Computed values

* Ta2Ga3 in P4/m, (100) surface, 9.5 Å film: r²SCAN (remark: doubtful: it includes the strain energy of another functional's geometry) surface energy 1.91 J/m²
* triclinic WAl4 in P1, #1, neutral V_Al (site 1 of 7), 30-atom cell, W-rich: r²SCAN formation energy 3.00 eV
* Pt2Ga3 in P-3m1, Cd substituting for Ga (6-fold site), 11.1% Cd: PBEsol density of states within about 0.4 eV of the Fermi level 0.256 states/eV per atom
* orthorhombic SnSi3 in Pmn21, #31, neutral V_Si (next to 4 Si), 32-atom cell, Sn-rich: r²SCAN formation energy 2.22 eV
* zinc-blende AlAs in F-43m, neutral Li interstitial, 54-atom cell, Al-rich: PBEsol (remark: doubtful: it includes the strain energy of another functional's geometry) formation energy 0.11 eV
* trigonal InGa3Se3S in P3m1, #156, neutral V_Ga (site 1 of 3), 32-atom cell: PBE+D3(BJ) theoretical widest gap near the Fermi level 0.547 eV, theoretical gap between filled and empty levels 0.000 eV
* trigonal Ga4TeSe2S in P3m1, #156, P_Se (site 1 of 2), 1 in 8: MACE-MPA-0+D3(BJ) (machine-learned potential) substitution energy 1.07 eV
* B5N3As2 in R3m: PBEsol density of states within about 0.4 eV of the Fermi level 0.084 states/eV per atom
* rhombohedral RuCuAl4 in R-3m, #166, neutral V_Cu, 24-atom cell: PBEsol density of states within about 0.4 eV of the Fermi level 0.394 states/eV per atom
* trigonal WAlN2 in P3m1, #156: PET-OMat-S (machine-learned potential) volume 11.2 Å³ per atom
* trigonal Cd8Se3STe4 in P3m1, #156: PBE (remark: doubtful: the gap is so narrow that the bands may be inverted) mean electron effective mass 0.05 electron masses
* LaIrSi3 in I4mm, (100) surface, 8.5 Å film: r2SCAN+rVV10 (remark: doubtful: it includes the strain energy of another functional's geometry) surface energy 1.51 J/m²
* cubic TaNiSi in F-43m, #216: PET-OMat-S (machine-learned potential) shear modulus (Hill average) 65.11 GPa, Young's modulus (Hill average) 175.9 GPa, elastic constant C11 278.0 GPa, elastic constant C12 155.8 GPa, elastic constant C44 67.91 GPa
* trigonal ZrTa5C6 in P-3m1, #164, B_C (site 1 of 3), 1 in 24: r²SCAN lattice constant a 3.184 Å, lattice constant c 15.62 Å, mean distance from the doped site to its 6 nearest neighbours 2.252 Å, change in volume per atom 0.343 %
* zinc blende ZnSe (110) in F-43m, #216, 8.0 Å film: PBE+D4 ionization potential 5.66 eV [experiment: ionisation energy = 6.82 eV ((110) face)]
* cubic K2BiNbO6 in Fm-3m, #225, W_Bi, 1 in 4: r²SCAN theoretical gap between filled and empty levels 0.000 eV
* BiSbTe3, neutral V_Te (next to 1 Bi and 2 Sb) in a sheet, 20-atom cell: LDA theoretical widest gap near the Fermi level 0.381 eV, theoretical gap between filled and empty levels 0.282 eV
* cubic Ag3Pt in Pm-3m, #221: PET-MAD-S 1.6 (machine-learned potential) volume 16.7 Å³ per atom
* monoclinic GeSi2 in Cm, #8, neutral V_Si (site 3 of 8), 36-atom cell, Ge-rich: PBEsol (remark: doubtful) formation energy 2.98 eV
* tetragonal Sr2HfSnO6 in I4/m, #87: SevenNet-0+D3(BJ) (machine-learned potential) (remark: without LO-TO splitting) highest zone-center phonon frequency 770 cm⁻¹
* rhombohedral GeSb2Te4 in R-3m, #166: r²SCAN density of states within about 0.4 eV of the Fermi level 0.428 states/eV per atom
* rhombohedral In4PAsSb2 in R3m, #160, neutral V_P, 32-atom cell: PBE (remark: doubtful) net spin moment of the cell 0.004 μB, largest spin moment on one atom 0.001 μB
* monoclinic Li9Al4 (001) in C2/m, #12, 5.2 Å film: PBEsol work function 2.90 eV
* Hf2CN in R-3m, (11-20) surface, 9.7 Å film: PBE density of states within about 0.2 eV of the Fermi level 0.367 states/eV per atom